DFT results

CoRu3Si8 (Pmmm)
functional: RPBE
remark: doubtful: it includes the strain energy of another functional's geometry
formation enthalpy: -0.28 eV/atom

In2Ga3Sb5 (Imm2)
functional: PET-MAD-S 1.6 (machine-learned potential)
Debye characteristic temperature from elastic data: 222.8 K

Cs2Te (cesium telluride) (P6_3/mmc)
functional: GGA-PBE
volume: 50.5 Å3/atom

wurtzite magnesium oxide (P6_3mc), at 6 GPa
functional: PBEsol+D3
directionally averaged hole effective mass (harmonic mean): 0.845 m0

Zn2CdMgS4 (P3m1), +1% biaxial strain in the (0001) plane, other dimensions held
functional: GGA-PBEsol
minimum optical phonon frequency ω_min at the Γ point (imaginary modes negative): 39.12 cm-1
one-third of the trace of the high-frequency dielectric tensor: 5.535
direction-averaged n(0): 2.353

perovskite strontium cobaltite, spins alternating (110) planes
functional: AM05
magnetic moment: 0.00 μ_B/atom
measured: SrCoO3 (cubic perovskite, Pm-3m): saturation moment per atom 0.5 μB

Zn3CdS4 (P3m1), on the lattice of MgZn3S4
functional: GGA-PBEsol
remark: without LO-TO splitting
maximum zone-center phonon frequency (no LO-TO splitting): 356 cm-1

GaInP2 (Cm), at 1 GPa
functional: HSE06@PBE
theoretical minimum vertical band gap: 1.972 eV
measured: Ga0.5In0.5P (alloy, F-43m) at ambient pressure: band gap 1.9 eV (298 K, direct, disordered, lattice-matched to GaAs, spectroscopic ellipsometry)

AlInN2 (P3m1), +0.75% uniaxial strain along [1-100]
functional: HSE06@PBE
theoretical minimum vertical band gap: 2.063 eV
measured: Al0.5In0.5N (alloy, wurtzite, P63mc): optical gap 2.56 eV (film, sputtered on sapphire, degenerate n-type 10^20-10^21 cm-3, Burstein-Moss shifted)

MoWTe4, 2D sheet
functional: GGA-PBE
DOS within ~0.2 eV of EF: 0.190 states/eV per atom

Al3P3N8 (P-6)
functional: LDA
volume: 10.6 Å3/atom

L12 Ni3Fe (Pm-3m)
functional: r²SCAN
remark: doubtful: it includes the strain energy of another functional's geometry
formation enthalpy: -0.12 eV/atom

Ge2PBr, 2D sheet, +2% biaxial strain in its plane
functional: LDA
E_strain: 4.827 meV atom⁻¹
average in-plane stress (tensile positive): 1.816 N/m

AlGaInAs3 (P3m1)
functional: PET-MAD-S 1.6 (machine-learned potential)
remark: without LO-TO splitting
maximum zone-center phonon frequency (no LO-TO splitting): 378 cm-1

K2SeO (P6_3mc)
functional: TPSS
theoretical minimum vertical band gap: 1.214 eV

Pb6SeS5 (C2/m), +1.5% biaxial strain in the (010) plane, other dimensions held
functional: LDA
theoretical band gap: 0.00 eV

LaScO3 (R3c)
functional: GGA-PBEsol
volumetric mass density: 5.837 g cm⁻³
average nearest-neighbour interatomic distance: 2.126 angstrom
cell parameter a: 5.731 angstrom
cell parameter along the c axis: 13.91 angstrom
average nearest-neighbor distance at the 6-coordinate La site: 2.498 angstrom
measured: LaScO3 (perovskite, Pnma): density 5.786 g/cm³ (from unit-cell volume)

Sr2HfTiO6 (P4/mmm)
functional: r²SCAN
volume: 13.0 Å3/atom

Ta2CN (P3m1), -2% biaxial strain in the (0001) plane
functional: r²SCAN
volume: 13.2 Å3/atom

NiAs-type nickel(II) telluride
functional: GGA-PBEsol
remark: doubtful
DOS within ~0.2 eV of EF: 0.644 states/eV per atom
mean Fermi velocity ⟨vF⟩: 4.425 10⁵ m/s

LiFeO2 (lithium iron(III) oxide) (R3m)
functional: MACE-MPA-0 (machine-learned potential)
remark: not the ground state
volume: 10.1 Å3/atom

B2 rhodium aluminide
functional: RPBE
volume: 13.7 Å3/atom

AgAsO3 (C2/c)
functional: r²SCAN
theoretical band gap: 1.06 eV

TiBa2OF6 (Cc)
functional: GGA-PBEsol
d_min(Ti–first shell): 1.744 angstrom
first-shell Ti bond distance (max.): 2.045 angstrom

Al2PAs (R3m), +2.4% biaxial strain in the (0001) plane
functional: WC
E_strain: 12.86 meV atom⁻¹
average in-plane stress (tensile positive): 3.839 GPa

GaSc4N5 (I4/mmm)
functional: r²SCAN
remark: without LO-TO splitting
maximum zone-center phonon frequency (no LO-TO splitting): 724 cm-1

ZnTiO3 (zinc metatitanate) (Imma)
functional: rigid-ion Morse (force field)
minimum optical phonon frequency ω_min at the Γ point (imaginary modes negative): -65.31 cm-1

Ti3NbO8 (P6_3mc)
functional: MACE-MPA-0 (machine-learned potential)
formation enthalpy: -3.00 eV/atom

ZnCdAsCl (R3m)
functional: PBE+D3(BJ)
minimum optical phonon frequency ω_min at the Γ point (imaginary modes negative): -48.91 cm-1

CoZnO2 (R-3m), started as C2/m
functional: GGA-PBEsol
DOS within ~0.2 eV of EF: 0.625 states/eV per atom
mean Fermi velocity ⟨vF⟩: 1.485 10⁵ m/s
largest atomic spin magnetic moment: 2.523 Bohr magnetons
energy relative to the P3m1 phase: 66.57 meV atom⁻¹

MoW3S8, 2D sheet, +2% uniaxial strain in its plane, at right angles to a shortest lattice vector, other dimensions held
functional: Stillinger-Weber (force field)
E_strain: 4.199 meV atom⁻¹
uniaxial membrane stress (negative in compression): 2.346 N/m

HgGeSe2 (Pmn2_1), +2.4% biaxial strain in the (001) plane
functional: GGA-PBEsol
volume: 24.4 Å3/atom